Co2ZnGe (Fm-3m) was studied in MACE-MPA-0 (machine-learned potential), where its average volume per atom equals 11.9 Å³ per atom. Within PBE+D3(BJ), TaMoS3Se (P3m1) (+2% (0001) biaxial strain) is found to have a length of lattice vector a of 3.324 Å, a c-axis lattice parameter of 12.06 Å, a density of 6.503 g/cm³, an average nearest-neighbor distance ⟨dNN⟩ of 2.470 Å, a shortest Ta–X distance (X in the first shell) of 2.472 Å and a maximum first-shell Ta–neighbour separation r_max of 2.475 Å. cesium rubidium magnesium chloride (CsRbMg2Cl6) (P-6m2) was studied in DFT (PBE), where its length of lattice vector a equals 7.342 Å, its c-axis lattice parameter equals 6.244 Å, its density equals 2.732 g/cm³ and its average nearest-neighbor distance ⟨dNN⟩ equals 2.747 Å. Within PET-OMat-S (machine-learned potential), vacancy-ordered double perovskite cesium hexachlorostannate (+2.4% (001) biaxial strain) is found to have an average volume per atom of 35.5 Å³ per atom. In the lab, unstrained Cs2SnCl6 (Fm-3m) shows a volume of 30.78 Å³/atom (diffraction). lanthanum cobaltite (LaCoO3) (Imma) (non-spin-polarized) was studied in DFT (PBE), where its average volume per atom equals 11.3 Å³ per atom. In experiments on LaCoO3 (Pm-3m), the volume is 11.15 Å³/atom (diffraction). titanium nickel arsenide (TiNiAs) (Pnma) was studied in DFT (PBE), where its length of lattice vector a equals 6.239 Å, its cell parameter along the b axis equals 3.730 Å and its c-axis lattice parameter equals 7.156 Å. europium indium fluoride (EuInF5) (P212121) was studied in PBE+U, where its length of lattice vector a equals 4.886 Å, its cell parameter along the b axis equals 7.188 Å and its c-axis lattice parameter equals 12.58 Å. Within MACE-MPA-0 (machine-learned potential), copper cobalt manganese oxide (Cu2CoMnO4) (I-4m2) (+1% (001) biaxial strain) (remark: doubtful: it relaxed to a cell whose proportions differ from the given one's by over 8%) is found to have an average volume per atom of 10.6 Å³ per atom. Within revTPSS, PbCdSSe (R3m) (uniaxially strained by +1% along [0001]) is found to have a strain energy of 0.393 meV atom⁻¹ and a uniaxial stress (+ tensile, − compressive) of 0.524 GPa. Hf3N2O3 (Cmcm) was studied in TPSS, where its calculated minimum vertical band gap equals 3.567 eV. Within DFT (PBEsol), GeSi13 (R3m) ((0001) in-plane biaxial strain of +3.6%, no out-of-plane cell relaxation) is found to have an average nearest-neighbor distance ⟨dNN⟩ of 2.384 Å, a shortest Ge–X distance (X in the first shell) of 2.430 Å and a maximum first-shell Ge–neighbour separation r_max of 2.439 Å. Within DFT (PBE), yttrium hafnate (Y2Hf2O7) (C2/m) is found to have an average volume per atom of 16.3 Å³ per atom. Mn2Ni4CdSi (R-3m) was studied in SevenNet-l3i5 (machine-learned potential), where its C44 equals 34.40 GPa. intermetallic Ni2AuSn (P4/mmm) (+3.6% (001) biaxial strain) was studied in PET-OMat-S (machine-learned potential), where its average volume per atom equals 15.0 Å³ per atom. intermetallic WNbMo2 (Fm-3m) was studied in DFT (PBEsol), where its average volume per atom equals 15.8 Å³ per atom. Within DFT (PBEsol), a two-dimensional (2D) nanosheet of titanium diselenide (TiSe2) (under an in-plane biaxial strain of -1.2%) is found to have an average nearest-neighbor distance ⟨dNN⟩ of 2.526 Å, a vertical distance between the top and bottom atoms of 3.151 Å, a shortest Ti–X distance (X in the first shell) of 2.526 Å and a maximum first-shell Ti–neighbour separation r_max of 2.526 Å.